Compound  Space group  experiment  Functional  Result
TlY₂PuO₈  Cmmm  -  r2SCAN shifted to the HSE06 gap  RI at 589 nm (along a) 2.40; refractive index along the b axis at 589 nm 2.22; refractive index along the c axis at 589 nm 2.37
AgMoBrCl₆  P1  -  r2SCAN+rVV10 shifted to the HSE06 gap  refractive index at 589 nm at 51° to the c axis 0.35; refractive index for 589 nm light polarised at an angle of 54° to the b-axis 2.25; refractive index for 589 nm light polarised at an angle of 36° to the b-axis 2.73
BiSbO3  R-3  -  r2SCAN+rVV10 shifted to the HSE06 gap  refractive index for 589 nm light polarised normal to the c axis 2.57; refractive index along the c axis at 589 nm 2.52
Cu₂Zn₃(SO₄)₂(OH)₆·4H₂O  P1̄  -  r2SCAN shifted to the HSE06 gap  refractive index at 589 nm at 15° to the c axis 1.58; index of refraction at 589 nm for polarization perpendicular to the ac-plane 1.60; refractive index n at 16° from [100] (λ = 589 nm) 1.61
LaAg₃(CN)₆·3H₂O  P6₃/mcm  refractive index 1.66 (at 589 nm, least principal value)  r2SCAN+rVV10 shifted to the HSE06 gap  refractive index for 589 nm light polarised normal to the c axis 1.90; refractive index along the c axis at 589 nm 1.98
Mg₂TiO₄  Pbam  Mg2TiO4 (cubic, Fd-3m): refractive index 1.959 (at 589 nm)  r2SCAN shifted to the HSE06 gap  RI at 589 nm (along a) 1.95; refractive index along the b axis at 589 nm 2.03; refractive index along the c axis at 589 nm 2.09
RbAlMo2O8  P-3m1  -  r2SCAN shifted to the HSE06 gap  refractive index for 589 nm light polarised normal to the c axis 1.85; refractive index along the c axis at 589 nm 1.89
Mg₂HgZn₂Se₅  I4̄m2  -  r2SCAN+rVV10 shifted to the HSE06 gap  refractive index for 589 nm light polarised normal to the c axis 2.76; refractive index along the c axis at 589 nm 2.69
Rb₂VTeSe₂  C2/m  -  r2SCAN+rVV10 shifted to the HSE06 gap  refractive index along the b axis at 589 nm 2.17; refractive index n at 11° from [100] (λ = 589 nm) 2.51; refractive index at 589 nm at 24° to the c axis 2.87
CeGdS₃  Pnma  -  r2SCAN shifted to the HSE06 gap  RI at 589 nm (along a) 2.70; refractive index along the b axis at 589 nm 2.56; refractive index along the c axis at 589 nm 2.68
Cs2NbSBr5  I4mm  -  r2SCAN+rVV10 shifted to the HSE06 gap  refractive index for 589 nm light polarised normal to the c axis 2.18; refractive index along the c axis at 589 nm 2.27
RbK₂MoO₄  Fmm2  -  r2SCAN+U shifted to the HSE06 gap  RI at 589 nm (along a) 1.85; refractive index along the b axis at 589 nm 1.89; refractive index along the c axis at 589 nm 1.82
Li₃Y₂TiS₆  C2/m  -  r2SCAN shifted to the HSE06 gap  refractive index at 589 nm for light polarized nearly perpendicular to the ab plane 2.34; refractive index along the b axis at 589 nm 2.49; refractive index n at 9° from [100] (λ = 589 nm) 2.56
Pt(SO₄)₂  P2₁/c  -  r2SCAN+rVV10 shifted to the HSE06 gap  refractive index n at 16° from [100] (λ = 589 nm) 1.23; refractive index along the b axis at 589 nm 1.78; refractive index at 589 nm at 13° to the c axis 2.21
orthorhombic CdP₂  -  CdP2 (P43212): refractive index 3.422 (single crystal, at 632.8 nm, in the basal plane, 293 K), refractive index 3.281 (single crystal, at 632.8 nm, along c, 293 K)  r2SCAN shifted to the HSE06 gap  RI at 589 nm (along a) 3.19; refractive index along the b axis at 589 nm 3.26; refractive index along the c axis at 589 nm 3.31
LiAgMn2Cl6  R3  -  r2SCAN+U shifted to the HSE06 gap  refractive index for 589 nm light polarised normal to the c axis 1.87; refractive index along the c axis at 589 nm 1.86
C16H10AgClN2O4  Pc  -  r2SCAN+rVV10 shifted to the HSE06 gap  refractive index at 589 nm at 24° to the c axis 1.90; refractive index along the b axis at 589 nm 1.99; refractive index n at 49° from [100] (λ = 589 nm) 2.26
Rb3Y2PuSe6  C2/m  -  r2SCAN+rVV10 shifted to the HSE06 gap  refractive index at 589 nm for light polarized nearly perpendicular to the ab plane 2.12; refractive index n at 4° from [100] (λ = 589 nm) 2.26; refractive index along the b axis at 589 nm 2.26
La₂OS₂  P2₁/c  -  r2SCAN shifted to the HSE06 gap  refractive index n at 33° from [100] (λ = 589 nm) 2.43; refractive index along the b axis at 589 nm 2.48; refractive index at 589 nm at 25° to the c axis 2.49
KCdZnBr₅  C2/c  -  r2SCAN+rVV10 shifted to the HSE06 gap  refractive index n at 11° from [100] (λ = 589 nm) 1.89; refractive index along the b axis at 589 nm 1.90; refractive index at 589 nm at 11° to the c axis 1.93
Y₂CoPdO₆  P2₁/c  -  r2SCAN+U shifted to the HSE06 gap  refractive index n at 9° from [100] (λ = 589 nm) 2.90; refractive index at 589 nm for light polarized nearly perpendicular to the ab plane 2.97; refractive index along the b axis at 589 nm 3.05
TlCuRhCl₆  C2  -  r2SCAN+rVV10 shifted to the HSE06 gap  RI at 589 nm (along a) 2.36; refractive index along the b axis at 589 nm 2.67; refractive index along the c axis at 589 nm 2.86
Rb4Ag2SbP  Amm2  -  r2SCAN+rVV10 shifted to the HSE06 gap  RI at 589 nm (along a) 3.24; refractive index along the b axis at 589 nm 2.63; refractive index along the c axis at 589 nm 3.25
La₃Al₂RhO₉  P3̄m1  -  r2SCAN shifted to the HSE06 gap  refractive index for 589 nm light polarised normal to the c axis 2.18; refractive index along the c axis at 589 nm 2.19